We ran M05 on Al2InPAs2 [I-4m2] (-3% uniaxial strain along [110], other dimensions held) and found that its calculated Eg (direct) is 2.980 eV.
In the lab, Ca3SiO5 (phase not stated) shows a Young's modulus of 135 GPa. We ran PBEsol on Ca3SiO5 (C3S) [P-43m] and found that its Hill shear modulus is 43.59 GPa, its VRH-averaged elastic modulus E is 115.4 GPa, its C11 is 144.9 GPa, its C12 is 91.15 GPa and its C44 is 60.24 GPa.
We ran PBEsol on NaK2SbO4 [I-4] (remark: without LO-TO splitting) and found that its highest-frequency Γ mode without LO–TO splitting is 710 1/cm.
We ran HSE06 on NiCoLa2O6 [R-3] (+3.6% shear strain between [11-20] and [1-100]) and found that its calculated energy band gap is 1.06 eV.
When TaAlPb2O6 [Fm-3m] is calculated with PBEsol, the frequency of the lowest Γ-point optical mode (negative values denote imaginary frequencies) is 23.63 1/cm, the mean high-frequency relative permittivity is 6.593, the orientationally averaged refractive index in the long-wavelength limit is 2.568 and the extraordinary minus ordinary refractive index is 0.000.
When AgCaI5Br [P1] (on the lattice of SrAgI5Br) is calculated with r2SCAN (remark: doubtful: it relaxed to a cell whose proportions differ from the given one's by over 8%; without LO-TO splitting), the highest-frequency Γ mode without LO–TO splitting is 180 1/cm.
When half-Heusler PtHfGe (at 10 GPa) is calculated with PBEsol, the V/N is 17.9 Å^3/atom.
When RuMo4 [I4/m] is calculated with r2SCAN, the density of states N(E) averaged over approximately EF ± 0.2 eV is 0.909 states/eV per atom, the orientationally averaged unscreened plasma frequency is 6.223 eV, the in-plane Drude plasma frequency is 5.887 eV, the ħω_p,c is 6.847 eV, the ⟨ρλ⟩ (orientational average) is 6.715 10⁻¹⁶ Ω m² and the product of resistivity and electron mean free path in the ab plane is 7.532 10⁻¹⁶ Ω m².
When Al3InSc2N6 [Pm] is calculated with PBEsol, the incompressibility is 223 GPa.
We ran MACE-MPA-0 (machine-learned potential) on RuNi2Mo [P4/mmm] and found that its E_form is 0.13 eV atom⁻¹.
When MoWSi2 [Imm2] is calculated with rMS-RPBEl, the E_form is -0.13 eV atom⁻¹.
Experiment gives ZrAl3 (I4/mmm) a volume of 17.28 Å³/atom (diffraction). We ran MS-B86bl on ZrAl3 [R-3m] and found that its V/N is 17.3 Å^3/atom.
When Zr3HfSc [Cm] (+0.8% biaxial strain in the (001) plane) is calculated with PET-OMat-S (machine-learned potential) (remark: without LO-TO splitting), the highest-frequency Γ mode without LO–TO splitting is 182 1/cm.
When Sc4Ba3O9 [R-3] (+3% biaxial strain in the (11-20) plane) is calculated with r2SCAN, the calculated Eg (direct) is 3.991 eV.
When CaSr2BaTe4 [P2/m] is calculated with rev-vdW-DF2, the V/N is 37.4 Å^3/atom.
We ran r2SCAN on HfCoGe2Si2 [R3m] and found that its density of states N(E) averaged over approximately EF ± 0.2 eV is 0.250 states/eV per atom, its orientationally averaged unscreened plasma frequency is 4.129 eV, its in-plane Drude plasma frequency is 3.925 eV, its ħω_p,c is 4.509 eV, its ⟨ρλ⟩ (orientational average) is 19.00 10⁻¹⁶ Ω m² and its product of resistivity and electron mean free path in the ab plane is 20.93 10⁻¹⁶ Ω m².